{"compound": "AlLaO6PbTi", "space_group": "#216", "system": "+3% uniaxial strain parallel to [001]", "method": "r2SCAN", "computed energy band gap [eV]": 2.77}
{"compound": "CaHgOS", "space_group": "P63mc", "system": "-1.6% biaxial strain in the (0001) plane", "method": "r2SCAN", "computed energy band gap [eV]": 1.11}
{"compound": "O2Si", "space_group": "#181", "system": "under biaxial strain of -2.4% in the (0001) plane, other dimensions fixed", "method": "HSE06+D3(BJ)", "computed energy band gap [eV]": 7.64, "experiment": "unstrained O2Si (phase not stated): band gap = 9.0 eV (indirect)"}
{"compound": "PdPt3S3Te", "space_group": "#6", "method": "r2SCAN", "computed energy band gap [eV]": 0.17}
{"compound": "SiGeO4", "space_group": "I41md", "system": "+2% uniaxial strain along [001]", "method": "HSE06@PBE", "computed energy band gap [eV]": 4.78}
{"compound": "tetragonal perovskite BaO3Ti", "system": "+0.8% biaxial strain parallel to (100)", "method": "HSEsol", "computed energy band gap [eV]": 3.23, "experiment": "unstrained BaO3Ti (perovskite, P4mm): band gap = 3.3 eV (approximate)"}
{"compound": "ordered PbZr0.5Ti0.5O3", "space_group": "#99", "method": "PBE", "computed energy band gap [eV]": 1.81}
{"compound": "ordered Sn0.25Ge0.25Si0.5O2", "space_group": "#44", "system": "under biaxial strain of +2.4% in the (100) plane, other dimensions fixed", "method": "PBEsol", "computed energy band gap [eV]": 1.96}
{"compound": "Sb2Te3", "space_group": "R-3m", "system": "+2% biaxial strain in the (0001) plane", "method": "HSEsol", "remark": "doubtful: the step to a band edge, which was taken from another method's bands, may not hold here", "computed energy band gap [eV]": 0.00, "experiment": "unstrained Sb2Te3 (rhombohedral, R-3m): band gap = 0.3 eV"}
{"compound": "Na2CoCrO4", "space_group": "P-3m1", "method": "PBEsol", "computed energy band gap [eV]": 0.56}
{"compound": "K2Na2OI2", "space_group": "I4/mmm", "system": "at 4 GPa", "method": "PBEsol", "computed energy band gap [eV]": 1.52}
{"compound": "Fe2NNi2", "space_group": "#123", "method": "HSE06", "computed energy band gap [eV]": 0.00}
{"compound": "O3SbTi", "space_group": "#99", "method": "r2SCAN", "remark": "not the ground state", "computed energy band gap [eV]": 0.00}
{"compound": "Ga2PAs", "space_group": "R3m", "system": "R3m order with 12% unlike pairs", "method": "PBEsol+D3(BJ)", "computed energy band gap [eV]": 0.55, "experiment": "Ga2PAs (alloy, F-43m): band gap = 2.0 eV (300 K)"}
{"compound": "GaSe", "system": "sheet, on the lattice of GaS", "method": "HSE06@PBE", "computed energy band gap [eV]": 2.83}
{"compound": "HfO6SnSr2", "space_group": "#83", "method": "PBE", "computed energy band gap [eV]": 3.62}
{"compound": "Mo4N6RuZr", "space_group": "#156", "system": "in the unit cell of HfZrMo4N6", "method": "LDA", "computed energy band gap [eV]": 0.00}
{"compound": "ordered Mg0.5Cd0.25Zn0.25O", "space_group": "#156", "system": "[1-100]–[0001] shear strain: +4.5%", "method": "PBE0@PBE", "computed energy band gap [eV]": 3.13}
{"compound": "CuPt-ordered In0.5Ga0.5Sb", "space_group": "#160", "system": "at 4 gigapascals", "method": "WC", "computed energy band gap [eV]": 0.00, "experiment": "In0.5Ga0.5Sb (alloy, F-43m) at ambient pressure: band gap = 0.43 eV"}
{"compound": "LiCuBr2", "system": "sheet, +0.5% uniaxial strain in its plane, at right angles to a shortest lattice vector", "method": "GLLB-SC", "computed energy band gap [eV]": 5.00}
{"compound": "Cd6As3Bi", "space_group": "R-3m", "method": "PBE", "computed energy band gap [eV]": 0.00}
{"compound": "ordered HfSn0.5Si0.5O4", "space_group": "#119", "system": "-1% biaxial strain parallel to (100)", "method": "HSE06@PBE", "computed energy band gap [eV]": 5.20}
{"compound": "AgCl2Na", "space_group": "#123", "system": "+0.8% biaxial strain parallel to (110)", "method": "PBE0@PBE", "computed energy band gap [eV]": 3.58}
{"compound": "AgAl3", "space_group": "#221", "system": "in the unit cell of Pt3Ag", "method": "PBEsol", "computed energy band gap [eV]": 0.00}